First-principles data

monoclinic Mg3N4SnSr in Cm, #8, (001)-plane biaxial strain: +0.75%
functional: PBEsol
E_strained − E_unstrained: 0.708 meV/atom
mean in-plane stress σ∥ (positive = tensile): 1.047 GPa

orthorhombic AgHS in Aem2, #39, (100)-plane biaxial strain: -1.5%
functional: GW (G₀W₀@PBEsol)
calculated direct band gap: 3.625 eV

TeO3 in R-3c, -4.5% biaxial strain in the (11-20) plane
functional: optB88-vdW
calculated band gap: 0.85 eV
lab value: unstrained TeO3 (VF3-type rhombohedral (phase I, beta-TeO3), R-3c): band gap 3.25 eV (powder)

chalcopyrite As2MgSn in I-42d, #122
functional: LDA
cell volume per atom: 26.8 Å3/atom

monoclinic BiInO2 in C2/m, #12
functional: PBEsol
cell volume per atom: 16.7 Å3/atom

triclinic AsGa6N2P2Sb in P1, #1
functional: PBEsol
cell volume per atom: 18.2 Å3/atom

monoclinic AgCdCuS2SiTe2 in C2, #5
functional: HISS
calculated band gap: 1.43 eV

CaSnTe2 in R-3m
functional: PBEsol
remark: without LO-TO splitting
highest-frequency Γ mode without LO–TO splitting: 183 cm⁻¹

CdSnGeZnO4 in Pm
functional: PBEsol
cell volume per atom: 14.1 Å3/atom

rhombohedral Ba2LaO6Ru in R-3, #148, (0001)-plane biaxial strain: +1.5%
functional: HSE06
remark: not the ground state
cell volume per atom: 15.7 Å3/atom
lab value: unstrained Ba2LaO6Ru (P-1): volume 15.59 Å³/atom (diffraction)

rhombohedral H2PdSr in R-3m, #166, in the unit cell of BaPdH2
functional: rSCAN
calculated direct band gap: 1.372 eV

tetragonal AlFe6Ge in P4/mmm, #123
functional: PBEsol
C13: 176.0 GPa
C33: 249.6 GPa
C44: 135.8 GPa
maximum atom-resolved spin moment: 2.317 μ_B
Voigt-Reuss-Hill Poisson ratio ν_VRH: 0.325
isotropic aggregate VP: 6.277 km/s

cubic InN in F-43m, #216
functional: PBEsol
cell volume per atom: 15.5 Å3/atom
lab value: InN (P63mc): volume 15.39 Å³/atom (diffraction)

rhombohedral F6FeK in R-3m, #166
functional: PBEsol
C44: 6.03 GPa
maximum atom-resolved spin moment: 2.237 μ_B
Voigt-Reuss-Hill Poisson ratio ν_VRH: 0.315
isotropic aggregate VP: 2.900 km/s
polycrystalline transverse sound velocity: 1.508 km/s
θD from elastic constants: 206.8 K

orthorhombic CaFH3K2 in Immm, #71, (001)-plane biaxial strain: -1%
functional: r2SCAN
minimum optical phonon frequency ω_min at the Γ point (imaginary modes negative): 72.28 cm⁻¹

tetragonal AlCo2Ga2Ir in I4mm, #107
functional: LDA
remark: doubtful: it includes the strain energy of another functional's geometry
enthalpy of formation: -0.51 eV per atom